First-principles data

hexagonal Al₅Y₂C₅ (#187), He at an interstitial site (Heᵢ) | r2SCAN meta-GGA | binding energy of one added He atom: -1.06 eV | volume that one added He atom takes up: 3.6 Å³ | change of the cell's net moment with one He atom added: 0.00 μB
tetragonal Sn₂Ni₂La (100) (#129) | RPBE | adsorption energy of C by RPBE: 2.33 eV
cubic TaYC₂ (#227) | r2SCAN meta-GGA | energy of formation: -0.62 eV per atom
tetragonal ZnPd₂H₂ (#139) | DFT (PBE) | energy of formation: -0.21 eV per atom
hexagonal Ni₆Si₂B (#189) | r2SCAN meta-GGA | volume: 10.0 Å³ per atom [measured: volume 10.38 Å³/atom (diffraction)]
orthorhombic chromium trioxide (CrO₃) (#40) | r2SCAN+U | volume: 14.7 Å³ per atom [measured: volume 14.71 Å³/atom (diffraction)]
cubic Y₃AsS₃ (#221) | r2SCAN meta-GGA | density: 4.15 g/cm³ | energy above competing phases: 136 meV/atom | cohesive energy: 5.54 eV/atom
KNaBi2O6 (R3) | r2SCAN meta-GGA | volume: 14.0 Å³ per atom
monoclinic PdBaH (011) (#14) | r2SCAN meta-GGA | surface energy: 0.57 J/m²
cubic Ga₄Cr (#229) | r2SCAN+rVV10 | energy of formation: -0.10 eV per atom
tetragonal SnHf₂Sb₃ (#115) | r2SCAN+rVV10 | volume: 23.5 Å³ per atom
delafossite CoCuO₂ (#166) | r2SCAN meta-GGA | energy of formation: -1.11 eV per atom
BaCaN (P-3m1) | vdW-DF3-opt2 | density: 3.79 g/cm³ | energy above competing phases: 49 meV/atom | states at Fermi level: 0.43 per eV per atom
hexagonal niobium disulfide (NbS₂) (#194) | DFT (PBE) | density: 3.96 g/cm³ | energy above competing phases: -15 meV/atom | cohesive energy: 5.43 eV/atom | states at Fermi level: 0.94 per eV per atom [measured: density 4.41 g/cm³ (hexagonal); NbS2 (phase not stated): cohesive energy 5.68 eV per atom]
tetragonal InPt₂Y₂Lu₃ (#121), H at an interstitial site (Hᵢ) | r2SCAN meta-GGA | binding energy of one added H atom: 1.21 eV | volume that one added H atom takes up: -0.2 Å³ | change of the cell's net moment with one H atom added: -0.95 μB
monoclinic Ni₄Pr₃Sr (#11), compare: mixture | RPBE (remark: 4f levels left out) | volume in RPBE: 24.65 Å³ per atom | formation energy in RPBE: -0.216 eV per atom